Q: What does rev-vdW-DF2 give for AsCl3 (space group R-3) (at 3 GPa)?
A: The volume is 23.3 Å³/atom.

Task: estimate the HSE06 hybrid DFT result for GaCdPt4Y2 (space group P-3m1).
Answer: density of states within about 0.2 eV of the Fermi level 0.352 states/eV per atom

Q: What does r2SCAN meta-GGA give for PdMoS4 (space group P2_1/c)?
A: The mean distance from the S site to its 4 nearest neighbours is 2.422 Å.

Task: estimate the HSE06 hybrid DFT result for KAuPSe3 (space group C2/m) (+2.4% uniaxial strain along [100], other dimensions held).
Answer: computed smallest direct gap 2.068 eV, energy relative to the unstrained cell 0.722 meV/atom and uniaxial stress, positive in tension 0.376 GPa
When unstrained KAuPSe3 (C2/m) is measured, the band gap is 1.93 eV (powder, 295 K, diffuse reflectance absorption edge).

Q: What does GGA-PBEsol give for zinc selenide (space group R3m)?
A: The volume is 22.4 Å³/atom.
As measured, ZnSe (F-43m) has a volume of 22.76 Å³/atom (diffraction).

Task: estimate the PBEsol+DMFT result for CuAu-type PtNi.
Answer: largest lasting moment of a d shell in the paramagnet 0.324 μB, largest instantaneous moment of a d shell 1.065 μB and mass enhancement of the quasiparticles 1.637

Task: estimate the r2SCAN meta-GGA result for Ga2Ti5 (space group C2/m).
Answer: density 5.537 g/cm³, mean distance to the nearest neighbour 2.737 Å, lattice constant a 9.479 Å, lattice constant b 3.714 Å, lattice constant c 6.482 Å and β of the conventional cell 95.45 °

Task: estimate the GGA-PBEsol result for CrRuSb2 (space group Pmc2_1).
Answer: formation energy 0.00 eV/atom

Q: What does SCAN give for Sr2B2SiO7 (space group P-421m) (remark: doubtful)?
A: The hole mass (harmonic mean over directions) is 5.059 m_e.

Task: estimate the HSE06 hybrid DFT result for BiZnAg (space group C2/m).
Answer: volume 22.9 Å³/atom

Q: What does GGA-PBEsol give for HfAg3F7 (space group R3m)?
A: The mean electron effective mass is 0.59 m_e.

Q: What does GGA-PBEsol give for MoHf4Ge3 (space group I4/mcm)?
A: The formation energy is -0.67 eV/atom.

Task: estimate the PBEsol+DMFT result for ZnMnF4 (space group Pnc2) (remark: not the ground state).
Answer: largest lasting moment of a d shell in the paramagnet 4.919 μB and largest instantaneous moment of a d shell 4.927 μB

Task: estimate the MEAM (force field) result for Pd5Co (space group R32).
Answer: volume 14.0 Å³/atom

Task: estimate the AK13 result for CoNaCs2C6N6 (space group Fm-3m) (remark: doubtful).
Answer: hole mass (harmonic mean over directions) 8.593 m_e

Task: estimate the HSE06 hybrid DFT result for Hf2Ba3Se7 (space group I4/mmm).
Answer: lattice constant a 5.181 Å, lattice constant c 26.59 Å, density 6.150 g/cm³ and mean distance to the nearest neighbour 2.793 Å

Q: What does r²SCAN+D3(BJ) give for Cd5PbS3Se3 (space group P3m1)?
A: The mean electron effective mass is 0.25 m_e.

Q: What does r2SCAN meta-GGA give for V2LuLaO8 (space group I-4m2)?
A: The computed band gap is 3.32 eV.

Q: What does HISS give for TiMoTaSe6 (space group P3m1)?
A: The density of states within about 0.2 eV of the Fermi level is 0.325 states/eV per atom.

Task: estimate the HSE06 hybrid DFT result for Bi2KRbCs4 (space group P-62m).
Answer: energy relative to the P-6m2 order -1.082 meV/atom

Q: What does MACE-MPA-0 (machine-learned potential) give for Ba2LiO6Br (space group Fm-3m)?
A: The shear modulus (Hill average) is 43.30 GPa, the Young's modulus (Hill average) is 110.8 GPa, the elastic constant C11 is 118.7 GPa, the elastic constant C12 is 66.12 GPa, the elastic constant C44 is 60.52 GPa and the Poisson's ratio (Hill average) is 0.279.

Q: What does PET-OMat-S (machine-learned potential) give for ScIn2B2N5 (space group R3m)?
A: The lowest optical phonon at the zone centre (negative if imaginary) is -128.4 cm⁻¹.

Task: estimate the MACE-MPA-0 (machine-learned potential) result for CuLuO2 (space group R-3m).
Answer: shear modulus (Hill average) 42.58 GPa, Young's modulus (Hill average) 115.1 GPa, elastic constant C11 198.0 GPa, elastic constant C12 71.84 GPa, elastic constant C13 92.80 GPa and elastic constant C33 280.9 GPa

Task: estimate the DFT-LDA result for Sn2ZrSSe5 (space group P3m1).
Answer: computed smallest direct gap 0.888 eV

Q: What does HSE06 hybrid DFT give for Sc4CoCu3 (space group P4/mmm) (-3.6% biaxial strain in the (001) plane, other dimensions held)?
A: The computed band gap is 0.00 eV.

Task: estimate the PET-OMat-S (machine-learned potential) result for Zn4CuAg (space group C2/m).
Answer: formation energy -0.04 eV/atom

Task: estimate the optPBE-vdW result for AlMn2 (space group I4/mmm) ((110) biaxial strain, ε_∥ = +1%, ε_⊥ = 0).
Answer: density of states within about 0.2 eV of the Fermi level 0.990 states/eV per atom, mean Fermi velocity 2.008 10⁵ m/s, energy relative to the unstrained cell 3.334 meV/atom and mean in-plane stress, positive in tension 4.558 GPa

Task: estimate the GGA-PBEsol result for ScTi3Si2 (space group Fmm2).
Answer: formation energy -0.65 eV/atom

Q: What does HSE06 hybrid DFT give for BaNb2O6 (space group Pmma)?
A: The computed band gap is 3.24 eV.
As measured, BaNb2O6 (C2221) has a band gap of 3.77 eV (powder, diffuse reflectance).

Task: estimate the r2SCAN meta-GGA result for Pt4Ti2HfSb4 (space group Ama2).
Answer: formation energy -0.92 eV/atom

Q: What does PET-OMat-S (machine-learned potential) give for TlMoOF2 (space group P4/mmm) (Pmmm-type ordering)?
A: The volume is 15.9 Å³/atom.

Task: estimate the DFT-LDA result for Pd5PtAs (space group P4/mmm).
Answer: density of states within about 0.2 eV of the Fermi level 0.741 states/eV per atom